{"compound": "TiNbZnSn", "space_group": "Pmmm", "system": "neutral Sn vacancy, 32-atom cell, from the pure elements", "method": "GGA-PBEsol", "ΔE_f [eV]": 2.91}
{"compound": "V6CrGe", "space_group": "Pm-3", "system": "neutral V-on-Cr antisite, 32-atom cell", "method": "r²SCAN", "mean outward relaxation of the nearest neighbours around the defect [Å]": 0.021, "greatest distance moved by any host atom [Å]": 0.021}
{"compound": "Sn3Ge3Si10", "space_group": "Cm", "system": "neutral Sn vacancy (next to 1 Ge and 3 Si), 32-atom cell", "method": "GGA-PBEsol", "calculated energy of the lowest unoccupied state relative to the highest occupied state [eV]": 0.000}
{"compound": "Mo2V2S5Te3", "space_group": "Cm", "system": "Se substituting for Te (site 3 of 3), 1 in 6", "method": "PBEsol+DMFT", "largest long-lived d-shell local moment in the paramagnetic state [Bohr magnetons]": 0.392, "maximum short-time (τ = 0) d-shell moment [Bohr magnetons]": 1.898}
{"compound": "YScPd", "space_group": "P31m", "system": "neutral Sc vacancy, 27-atom cell, from the pure elements", "method": "r²SCAN+D3(BJ)-ATM", "ΔE_f [eV]": 1.75}
{"compound": "NbVO5", "space_group": "Pnma", "system": "Mn substituting for V, 1 in 4", "method": "r²SCAN+rVV10", "net spin magnetic moment per cell [Bohr magnetons]": 2, "largest single-site spin moment (m_max) [Bohr magnetons]": 1.436}
{"compound": "FeAl2", "space_group": "P4/mmm, tetragonal", "system": "Cu_Fe, 1 out of 8", "method": "SCAN+rVV10", "DOS near E_F (about ±0.4 eV) [states/eV per atom]": 0.431, "spin polarization P close to the Fermi level [%]": -9.52, "net spin magnetic moment per cell [Bohr magnetons]": 8.236, "largest single-site spin moment (m_max) [Bohr magnetons]": 1.752}
{"compound": "Ba4Au3", "space_group": "P-1, triclinic", "method": "BEEF-vdW", "DOS near E_F (about ±0.4 eV) [states/eV per atom]": 0.728}
{"compound": "(11-20) Hf2Ti2C3N surface", "space_group": "R-3m, rhombohedral", "system": "4.7 Å slab", "method": "HSE", "vacuum work function [eV]": 3.68}
{"compound": "Sr2YScAu4Zn4", "space_group": "C2/m", "method": "SevenNet-l3i5 (machine-learned potential)", "K_0 [GPa]": 53}
{"compound": "Hf2PtGa2", "space_group": "C2/m, monoclinic", "method": "SOGGA11", "DOS near E_F (about ±0.4 eV) [states/eV per atom]": 0.594}
{"compound": "MgV6P4", "space_group": "P-6m2, hexagonal", "system": "Se_P (6-fold site), 1 out of 12", "method": "r²SCAN", "DOS near E_F (about ±0.4 eV) [states/eV per atom]": 0.799}
{"compound": "Sc4Ni8Pt8ZnAu3", "space_group": "Fmm2, orthorhombic", "method": "PET-OMat-S (machine-learned potential)", "K_0 [GPa]": 166}
{"compound": "Ge3Si2", "space_group": "Imm2", "system": "Sn substituting for Si (site 2 of 4), 1 in 20", "method": "HSE", "energy of substitution [eV]": 0.31}
{"compound": "Ag2CdSiS4", "space_group": "Pmn2_1, orthorhombic", "system": "Mg_Cd, 1 out of 4", "method": "r²SCAN", "calculated largest eigenvalue gap in the neighborhood of the Fermi level [eV]": 1.657, "calculated energy of the lowest unoccupied state relative to the highest occupied state [eV]": 1.657, "lab value": "undoped Ag2CdSiS4 (Pmn21): band gap = 2.56 eV (powder, diffuse reflectance)"}
{"compound": "Sr2Rh3PdGe4", "space_group": "P-4m2, tetragonal", "system": "V_Ge^{0} (site 1 of 3), 30 atoms per supercell, pure elements as reference", "method": "HSE", "remark": "doubtful: it includes the strain energy of another functional's geometry", "ΔE_f [eV]": 1.67}